When Ga2SbP in I-42d is calculated with DFT-r2SCAN, the volume is 24.1 Å³/atom.
We ran r2SCAN+rVV10 on GdIrIn in P-62m and found that its volume is 21.2 Å³/atom.
We ran DFT-r2SCAN on orthorhombic SrLaCuS3 in Pnma and found that its volume is 22.3 Å³/atom.
We ran DFT-r2SCAN on orthorhombic CaSc2O4 in Pnma and found that its volume is 11.7 Å³/atom. Experiment gives CaSc2O4 (Pnma) a volume of 12.20 Å³/atom (diffraction).
We ran r2SCAN+rVV10 on tetragonal CsLi2PSe4 in I-42m and found that its volume is 27.2 Å³/atom.
When orthorhombic Y6GaS4 in Cmcm is calculated with DFT-PBEsol, the volume is 22.1 Å³/atom.
We ran DFT-HSE06 on Sm3TmO6 in R-3 and found that its volume is 15.7 Å³/atom.
We ran DFT-r2SCAN on monoclinic Ni2CuB in C2/m and found that its volume is 9.5 Å³/atom.
We ran r2SCAN+rVV10 on trigonal Zn2Ga(BC4N4)3(CN)4 in P3m1 and found that its volume is 15.9 Å³/atom.
When Ag8InGa7O16 in R-3m is calculated with DFT-HSE06, the volume is 12.4 Å³/atom.
We ran DFT-r2SCAN on orthorhombic MnAl2 in Immm (no spin) and found that its volume is 12.9 Å³/atom.
When tetragonal Cs2In7Sb in P4mm is calculated with r2SCAN+rVV10, the volume is 32.3 Å³/atom.
We ran DFT-r2SCAN on rock-salt LiBr and found that its volume is 20.6 Å³/atom. Measurements on it find a volume of 20.81 Å³/atom (diffraction).
We ran DFT-r2SCAN on monoclinic AgCdInS3 in Cc (no spin) and found that its volume is 24.9 Å³/atom.
When monoclinic Co4Pt12Si16H in Pm (no spin) is calculated with DFT-r2SCAN, the volume is 13.8 Å³/atom.
We ran r2SCAN+rVV10 on tetragonal In5Bi2Sb in I4/mcm (no spin) and found that its volume is 27.8 Å³/atom.
We ran r2SCAN+rVV10 on hexagonal SrAuAs in P63/mmc and found that its volume is 24.3 Å³/atom.
When cubic BaSrHfSnO6 in F-43m is calculated with DFT-r2SCAN, the volume is 14.0 Å³/atom.
We ran DFT (LDA) on tetragonal ScZnGa2 in P4/mmm and found that its volume is 15.6 Å³/atom.
We ran DFT-r2SCAN on cubic HgIn2O4 in Fd-3m and found that its volume is 14.3 Å³/atom.
When monoclinic LiAc2TaO6 in P21/c is calculated with DFT-r2SCAN, the volume is 13.5 Å³/atom.
We ran DFT-r2SCAN on monoclinic Dy5AsS5 in C2/m and found that its volume is 23.5 Å³/atom.
We ran DFT-r2SCAN on triclinic Al7Ru8IrO32 in P-1 and found that its volume is 9.9 Å³/atom.
We ran DFT-r2SCAN on monoclinic Hf4Zr2C5 in C2/m and found that its volume is 13.9 Å³/atom.